Simulation summary

PBE gives rock-salt LaAs (Fm-3m) a mean atomic volume of 30 Å^3/atom. As measured, it has a volume of 28.72 Å³/atom (diffraction).
r2SCAN gives NbWCo₆ (P6̄m2) (magnetic moments reversed on every other (0001) plane) a total magnetic moment per atom of 0.0 Bohr magnetons per atom.
r2SCAN predicts that ordered Sn₀.₃₇₅Si₀.₁₂₅Ge₀.₅ (R3) (-1% (0001) biaxial strain) has a perpendicular strain ε_⊥ along the (0001) normal of 0.663 %.
HSE06 predicts that an atomically thin sheet of MoSeTe (remark: doubtful: the step to a band edge, which was taken from another method's bands, may not hold here) has a calculated VBM–CBM gap of 0.3 eV.
GW (G₀W₀@LDA) gives rutile GeO2 (P42/mnm) (at 2.5 GPa) a calculated direct band gap of 3.828 eV. When GeO2 (rutile, P42/mnm) at ambient pressure is measured, the band gap is 4.68 eV (10 K, optical absorption).
HSE06@PBE gives ordered BaZr₀.₅Hf₀.₅O₃ (P4/mmm) a calculated VBM–CBM gap of 5.2 eV.
r2SCAN predicts that CuCrO₂ (R3̄m) (remark: not the ground state) has a maximum local spin moment of 2.898 μB. Measurements on CuCrO2 (R-3m) find an ordered moment of 2.8 μB (for Cr, give or take 0.2, the largest moment of an elliptical helix, at 5 K, by neutron diffraction, on a single crystal).
PBEsol gives Ca₄NSbBr₂ (I4̄m2) (pressure: 2 GPa) (remark: doubtful) a direction-averaged hole mass m_h (harmonic mean) of 0.841 m_0.
PBE gives 8H-SiC (P63mc) (+0.75% biaxial strain in the (0001) plane) a direction-averaged hole mass m_h (harmonic mean) of 0.612 m_0, a ΔE vs. the undeformed cell of 1.681 meV/atom and an average in-plane normal stress (+ tensile, − compressive) of 4.196 GPa. In experiments on unstrained SiC (4H, P63mc), the hole mass is 1 m_e (density-of-states).
PBE predicts that TaVC₂ (P6̄m2) (-1% [0001] uniaxial strain) has a mean lateral strain ε_lat of 0.298 %.
revPBE predicts that PtCu₃ (Pm3̄m) (pressure: 5 GPa) (remark: doubtful) has a N(E) within ~0.2 eV of E_F of 0.419 states/eV per atom and an average v_F of 5.611 10⁵ m/s.
PBEsol predicts that Ag3In3AuSb (Pmm2) (remark: doubtful: the k-mesh, or the interpolation on it, may be too coarse) has a N(E) within ~0.2 eV of E_F of 0.324 states/eV per atom.